Compound  Space group  Case  observed  Functional  Remark  Result
Th3P2Te  No. 164  -  -  r²SCAN  -  theoretical density 8.97 g/cm^3; formation energy with respect to competing phases 21 meV/atom; atomisation energy per atom 6.07 eV atom⁻¹; density of states at the Fermi level 0.54 per eV per atom
Zn2GeSe4  No. 82  -  -  HSE06  -  magnetic moment per atom 0.0 μ_B/atom
tungsten diselenide  No. 194  -  band gap 1.2 eV (n-type)  HSE06+D3  -  computed Eg 1.2 eV
ReSc3O  No. 12  (10-1) surface  -  r²SCAN  -  E_vac − EF 2.9 eV
In23NiSc8  No. 123  -  -  r²SCAN  -  elastic shear modulus 35 GPa; E-modulus 90 GPa
SnNi2  No. 194  (11-24) surface, non-spin-polarized  -  r²SCAN+rVV10  -  specific surface energy 1.5 J/m2
BeCs2Te2  No. 72  -  -  r²SCAN+rVV10  -  elongation of the Wulff shape 1.19; degree of flatness of the equilibrium particle shape 1.15; percentage area of the main crystallographic form in the equilibrium habit 30 %; area-averaged γ of the equilibrium crystal shape (ECS) 0.229 J/m2; formation energy at a particle size of 5 nm -0.928 eV atom⁻¹; sphericity of the Wulff shape 0.91
TaCuRb2Te4  No. 70  point defect Va(Cu)^{0}  -  r²SCAN+rVV10  -  vacancy-induced Δμ_tot 0.00 Bohr magnetons
Bi2SeS2  No. 166  (0001) surface  -  r²SCAN+rVV10  -  specific surface energy 0.1 J/m2
alacranite (As8S9)  -  -  volume 25.21 Å³/atom (diffraction)  r²SCAN+rVV10  -  volume per atom 25 Å^3/atom
SmCo2Si2  I4/mmm  -  -  PBEsol  -  K0 154 GPa
Cs2BaP2O6  R-3m  -  -  the study of doping limits (r²SCAN, against HSE06's band edges)  -  n-type doping limit (E_CBM − EF) 2.69 eV
CNGS (CNGS)  -  -  -  r²SCAN+rVV10  -  magnetic moment per atom 0.0 μ_B/atom
NbTa11N12  No. 155  (11-20) surface  -  r²SCAN  -  specific surface energy 3.0 J/m2
Ag2ZnSiSe4  Pc  -  -  HSE06  -  computed minimum direct band gap 2.12 eV; computed band-gap energy (incl. SOC) 2.04 eV
double perovskite MoNiBa2O6  No. 225  (111) surface  -  r²SCAN  with the H2O split  cation-site H2O adsorption energy -1.17 eV; relative energy of adsorption ΔEad(CO) − ΔEad(H2O) at a surface metal or metalloid ion 0.28 eV
Cu2ZrTe3  C2/m  -  -  r²SCAN+rVV10  -  theoretical density 6.70 g/cm^3; formation energy with respect to competing phases -35 meV/atom; atomisation energy per atom 4.22 eV atom⁻¹; density of states at the Fermi level 0.02 per eV per atom
Co6Sc12Te  No. 204  (110) surface  -  r²SCAN  -  molecular CH4 adsorption energy (DFT, r2SCAN) -0.20 eV
VCrAlC  P-3m1  -  -  r²SCAN  -  theoretical density 5.08 g/cm^3; formation energy with respect to competing phases 75 meV/atom; atomisation energy per atom 5.19 eV atom⁻¹; density of states at the Fermi level 0.66 per eV per atom
MgSc2Zr4O12  P-1  -  -  r²SCAN  -  theoretical density 5.07 g/cm^3; formation energy with respect to competing phases 19 meV/atom; atomisation energy per atom 7.18 eV atom⁻¹
Au15Ag40Pt  No. 1  dilute Pt solute  -  r²SCAN  with the Pt on Ag  dopant heat of solution ΔH_sol -0.02 eV; enthalpy of solution of the dopant at saturation 0.10 eV; dopant relaxation volume -2.8 Å³; solute-vacancy binding energy -0.01 eV
MgCd7In16Br32  C2/m  (001) surface  -  r²SCAN  -  specific surface energy 0.1 J/m2
ReAs4  No. 2  -  -  r²SCAN  -  volume per atom 20 Å^3/atom
PtAcI  No. 164  start: r²SCAN  -  GW (G0W0 from r²SCAN)  -  computed Eg 1.1 eV
tetragonal PbTiO3  P4mm  -  -  G0W0 with spin-orbit coupling  -  computed Eg 3.5 eV
Ga2Fe3  No. 166  -  -  r²SCAN  -  E_f -0.1 eV atom⁻¹
AgY2Se  No. 63  -  -  r²SCAN+rVV10  -  theoretical density 6.25 g/cm^3; formation energy with respect to competing phases -6 meV/atom; atomisation energy per atom 4.83 eV atom⁻¹; density of states at the Fermi level 0.50 per eV per atom
RuNi3Si2  No. 26  -  -  r²SCAN  -  E_f -0.5 eV atom⁻¹
PdCuBiS3  No. 19  -  -  r²SCAN+rVV10  -  K0 67 GPa
Mo2PrKO8  No. 15  -  -  HSE06  4f moments left out  magnetic moment per atom 0.0 μ_B/atom
HgC4N2H14Br4  P21/c  -  -  HSE06  -  computed Eg 2.6 eV
SnCdAg2S4  No. 6  point defect Co(i)  -  the study of a defect (r²SCAN+rVV10, against HSE06's band edges)  -  E_f(defect) at EF = (EV + EC)/2 for the most favorable chemical potentials 1.00 eV; interstitial E_f at EF = Eg/2 (elemental chemical potential) 0.09 eV